Calculated properties

crystal; space group; method; remark; result; measured
trigonal CaScPt2Ga2; P-3m1; r2SCAN; -; states at Fermi level with spin-orbit coupling 0.54 per eV per atom; -
tetragonal Hf2Sb; I4/mmm; r2SCAN; -; mean spins with what they induce (Hf) 0.23 μB; -
orthorhombic SrAgZn2Ge; Imm2; r2SCAN; -; "elastic constant (C11) 124 GPa; elastic constant (C12) 18.1 GPa; elastic constant (C13) 50.2 GPa; elastic constant (C22) 121 GPa; elastic constant (C23) 43.6 GPa; elastic constant (C33) 105 GPa"; -
Mg7Zn5; C2/m; r2SCAN; -; "reflectance (450 nm) 86 %; reflectance (550 nm) 86 %; reflectance (633 nm) 85 %; reflectance (650 nm) 84 %"; -
rhombohedral SrIrCu2; R3m; r2SCAN; -; "interband ε2 (0.5 eV) 20; interband ε2 (0.75 eV) 18; interband ε2 (1 eV) 23; interband ε2 (1.25 eV) 20; interband ε2 (1.5 eV) 15; interband ε2 (2 eV) 14"; -
orthorhombic Au6ZnIn; Fmmm; r2SCAN; -; "electrons per atom (filled shells, In 5p) 2.6; band centre from the Fermi level (filled shells, In 5p) -4.30 eV"; -
tetragonal digallium triselenide; I41md; r2SCAN+rVV10; -; "shear modulus 17.8 GPa; Young's modulus 44.3 GPa; Poisson ratio 0.25; density 4.56 g/cm³; hydrostatic bulk modulus 28.5 GPa; universal anisotropy index 1.7"; "Ga2Se3 (Cc): bulk modulus 51 GPa (powder, high-pressure X-ray diffraction); Ga2Se3 (F-43m): Young's modulus 60.5 GPa (Berkovich nanoindentation)"
trigonal Cs3RbCu2F9; P-3m1; HSE06; -; calculated band gap 0.9 eV; -
rhombohedral Tl2BaMo2O8; R-3m; r2SCAN; -; "mean Bader basin volume (Tl) 26.5 Å³; mean Bader basin volume (Ba) 25.0 Å³; mean Bader basin volume (Mo) 11.1 Å³; mean Bader basin volume (O) 16.7 Å³"; -
trigonal Cs2RbK(TeO3)2; P-3m1; r2SCAN; -; "calculated least direct gap 3.98 eV; calculated band gap with spin-orbit coupling 3.84 eV"; -
orthorhombic Al2(B3O7)(OH); Pnma; r2SCAN; -; "electron density of states mass 0.62 m_e; effective density of conduction states at 300 K 1.2e+19 per cm³; distance to the next conduction band 0.95 eV; hole mass 16 m_e; hole density of states mass 17 m_e; effective density of valence states at 300 K 1.8e+21 per cm³"; -
triclinic Ba4GeN4; P-1; r2SCAN; -; "electrons per atom (filled shells, Ba 5p) 5.9; band centre from the valence band top (filled shells, Ba 5p) -12.47 eV; electrons per atom (filled shells, Ge 4s) 1.0; band centre from the valence band top (filled shells, Ge 4s) -9.61 eV; electrons per atom (filled shells, Ge 4p) 1.5; band centre from the valence band top (filled shells, Ge 4p) -3.68 eV"; -
Ba3ScMo2O9; Cm; r2SCAN+U; -; "bulk over shear modulus 1.65; longitudinal sound speed 6.67 km/s; transverse sound speed 3.86 km/s; mean sound speed 4.28 km/s; Debye temperature 533 K; minimum lattice thermal conductivity 1.4 W/(m K)"; -
triclinic Ca4Fe9O17; P1; r2SCAN+U shifted to the HSE06 gap; -; "refractive index at long wavelengths 2.19; electronic permittivity 4.80; refractive index at 589 nm 2.30; birefringence at long wavelengths 0.172; birefringence at 589 nm 0.277; onset of direct absorption at 1 per μm 1.74 eV"; -
Zr2TiZnC; P4/mmm; r2SCAN; -; "field gradient Vzz (C) -0.39 ×10²¹ V/m²; field gradient's asymmetry (C) 0.00"; -
Ni2FeTi3(PO4)6; R3; r2SCAN+U; -; elastic constant (C15) -0.7 GPa; -
monoclinic GeHF5; Cc; r2SCAN+rVV10; -; "nearest neighbours (H–F) 0.97 Å; nearest neighbours (Ge–F) 1.69 Å"; -
rhombohedral Mg4Rh2PdAg; R-3m; r2SCAN; -; "interband ε2 (3 eV) 8.8; interband ε2 (5 eV) 3.7"; -
α-manganese arsenide; -; r2SCAN; metallic, and in good metals electrons carry most of the heat; "bulk over shear modulus 1.58; longitudinal sound speed 4.56 km/s; transverse sound speed 2.67 km/s; mean sound speed 2.97 km/s; Debye temperature 341 K; minimum lattice thermal conductivity 0.82 W/(m K)"; -
monoclinic MgPd4Sn5; C2/m; r2SCAN; -; "mean Bader charge (Mg) 1.60 e; mean Bader charge (Pd) -0.84 e; mean Bader charge (Sn) 0.35 e"; -
monoclinic TlCuHgSe2; P2/c; r2SCAN+rVV10; -; "mean Bader basin volume (Tl) 30.3 Å³; mean Bader basin volume (Cu) 17.4 Å³; mean Bader basin volume (Hg) 24.2 Å³; mean Bader basin volume (Se) 29.7 Å³"; -
tetragonal Rb2PbI2Br2; I4/mmm; r2SCAN; -; r2SCAN gap without the coupling 2.38 eV; -
monoclinic PdSbTe4; P2/m; r2SCAN+rVV10; -; "nearest neighbours (Pd–Te) 2.74 Å; nearest neighbours (Sb–Te) 2.99 Å"; -
triclinic La8IrAu2C; P-1; r2SCAN; -; net spin moment (with spin-orbit coupling) 0.96 μB per formula unit; -
Y4SnTe2S; Imma; r2SCAN+rVV10; -; "electrons per atom (filled shells, Y 4d) 2.1; band centre from the Fermi level (filled shells, Y 4d) -3.17 eV; electrons per atom (filled shells, Sn 5s) 1.3; band centre from the Fermi level (filled shells, Sn 5s) -7.72 eV; electrons per atom (filled shells, Sn 5p) 3.2; band centre from the Fermi level (filled shells, Sn 5p) -2.00 eV"; -
tetragonal Re2Al; I4/mmm; r2SCAN; -; resistivity times mean free path along worst axis 13.8 ×10⁻¹⁶ Ω m²; -
AlB2-type NbB2; P6/mmm; r2SCAN; -; resistivity times mean free path along worst axis 6.15 ×10⁻¹⁶ Ω m²; -
monoclinic Zr2MnGe2; C2/m; r2SCAN; -; states at the Fermi level 0.48 per eV per atom; -
PbTe2; Pnnm; r2SCAN+rVV10; -; band centre from the valence band top (filled shells, Te 5p) -2.81 eV; -
monoclinic C34H18O2; C2; r2SCAN+rVV10; -; "energy above hull 194 meV/atom; cohesive energy 5.75 eV/atom; density 1.44 g/cm³"; -
Lu4Al2O9; P21/c; r2SCAN; -; "mean Bader basin volume (Lu) 12.1 Å³; mean Bader basin volume (Al) 3.6 Å³; mean Bader basin volume (O) 15.3 Å³"; -
ZnGa6Al; Amm2; r2SCAN; -; energy of formation 0.1 eV per atom; -